DFT results

According to DFT-r2SCAN, a (100)-oriented ZrCuSi surface (space group No. 62) has a surface energy σ of 2.2 J m-2.
At the DFT-r2SCAN level, TbScS3 (space group No. 62) (remark: 4f moments left out) shows a net spin moment of 0.0 μ_B/atom.
At the DFT-r2SCAN level, Cu8Au (space group No. 139) shows a density of 10.70 g/cm3, an energy relative to competing phases of 10 meV/atom, an E_coh of 3.85 eV per atom and a DOS at EF of 0.29 per eV per atom.
At the DD-r2SCANH level, LiNdS2 (space group No. 141) (remark: 4f levels left out) shows a calculated energy band gap of 3.2 eV.
At the DFT-r2SCAN level, Hg3BeTe4 (space group No. 121) shows a volume per atom of 32 Å³ per atom.
According to DFT-r2SCAN, CuC2N3 (space group No. 63) has an electronic part of the relative permittivity at the r²SCAN level of 4.40.
According to r2SCAN+rVV10, Zn2BeO3 (space group No. 36) has a density of 5.33 g/cm3, an energy relative to competing phases of 17 meV/atom and an E_coh of 4.73 eV per atom.
At the r2SCAN+rVV10 level, LaY3Sb4 (space group No. 65) shows a crystal elongation from the Wulff construction of 1.02, a flatness of the equilibrium crystal shape of 1.001, a dominant facet family's share of the equilibrium crystal shape (ECS) area of 67 %, a weighted surface energy of the Wulff shape of 0.72 J m-2, an E_f of a 5 nm nanoparticle of -1.216 eV per atom and a Wulff shape sphericity Ψ of 0.81.
According to DFT-r2SCAN, Ag2ZnSnS4 (space group No. 121) has an E_surf of the energetically most favourable (001) termination of 0.376 J m-2.
According to r2SCAN+rVV10, TiNbRu2 (space group Fm-3m) has a volume per atom of 15 Å³ per atom.
According to DFT-r2SCAN, a dilute Ir solute in YHf3N4 (space group P63/mmc) has an enthalpy of dissolution per Ir atom at saturation of 3.23 eV and a relaxation volume of the Ir solute of -2.4 Å³.
At the G₀W₀@r2SCAN level, PrLuSe3 (space group No. 63) (start: r²SCAN) (remark: 4f levels left out) shows a smallest direct quasiparticle gap from G0W0 on top of r2SCAN of 2.05 eV and a lowest direct bandgap relative to the fundamental bandgap (one-shot GW from r2SCAN) of 0.48 eV.
When MgPdF6 (R-3) is measured, the density is 4.21 g/cm³ (LiSbF6 type, X-ray). According to DFT-r2SCAN, MgPdF6 (space group No. 148) has a density of 4.23 g/cm3, an energy relative to competing phases of -69 meV/atom and an E_coh of 3.74 eV per atom.
At the the study of adsorption in HSE06 (starting from r2SCAN's structures) level, a (10-10)-oriented Zr5Al3N surface (space group No. 193) shows a HSE06 adsorption energy of H of -0.807 eV.
At the DFT-r2SCAN level, AgSi29N40 (space group Pm) shows a maximum local magnetic moment of 0.60 μB and a μ_0M_s of 0.05 T.
According to DFT-r2SCAN, ZnBe3O4 (space group I-42m) has a volume per atom of 8 Å³ per atom.
At the DFT-r2SCAN level, Sc6As5S (space group No. 12) shows a K0 of 94 GPa.
According to r2SCAN+rVV10, Sc2GeTe4 (space group No. 12) has a formation energy from the elements of -1.0 eV per atom.
According to DFT-r2SCAN, interstitial H in Ti4GeN2 (space group Cmcm) has an Eb of one added H atom of 0.37 eV, an excess volume of the cell with one added H atom over the pristine cell of 1.7 Å³ and a change in the cell's net magnetic moment due to a single hydrogen interstitial of 0.00 μB.
According to r2SCAN+rVV10, Ba4SnS5 (space group No. 166) has a formation energy from the elements of -2.0 eV per atom.
In experiments on MgF2 (P42/mnm), the volume is 10.87 Å³/atom (diffraction). According to r2SCAN+rVV10, rutile MgF2 (space group No. 136) has a volume per atom of 11 Å³ per atom.
In experiments on PtSn (P63/mmc), the formation enthalpy is -117 kJ/mol (NiAs type, 298 K). According to r2SCAN+rVV10, NiAs-type PtSn has a formation energy from the elements of -0.6 eV per atom.
According to r2SCAN+rVV10, a (10-14)-oriented BaCaTe2 surface (space group No. 166) has a surface energy σ of 0.4 J m-2.
According to DFT-HSE06, Ag2ZnSiSeS3 (space group No. 8) has a calculated minimum direct band gap of 2.18 eV and a calculated electronic band gap Eg with SOC included of 2.05 eV.
At the DFT-r2SCAN level, LaPt4Ga6 (space group No. 187) shows a net spin moment of 0.0 μ_B/atom.
At the DFT-r2SCAN level, Y2AgGa3 (space group No. 156) shows a K0 of 80 GPa.
According to DFT-r2SCAN, Ti3PdZn2 (space group No. 47) (non-spin-polarized) has a formation energy from the elements of -0.3 eV per atom.
At the HSE06+D3 level, Ag2InGaS4 (space group I-4) shows a calculated minimum direct band gap of 1.93 eV, a calculated electronic band gap Eg with SOC included of 1.92 eV, a density of 4.92 g/cm3 and an energy relative to competing phases of 0 meV/atom.
At the DFT-r2SCAN level, W2Al3Ge (space group No. 1) shows a net spin moment of 0.0 μ_B/atom.
When Ca2MgSi2O7 (P-421m) is measured, the optical gap is 7.0 eV (roughly, between 10 K and room temperature, from the excitation spectra of Eu²⁺). At the DFT-HSE06 level, Ca2MgSi2O7 (space group No. 113) shows a calculated energy band gap of 6.3 eV.
According to DFT-r2SCAN, BaCa2In6O12 (space group No. 174) has a volume per atom of 13 Å³ per atom.
According to RPBE, a (001)-oriented Pd6B surface (space group No. 15) has an energy of hydrogen adsorption with the revised Perdew–Burke–Ernzerhof (RPBE) functional of -0.33 eV.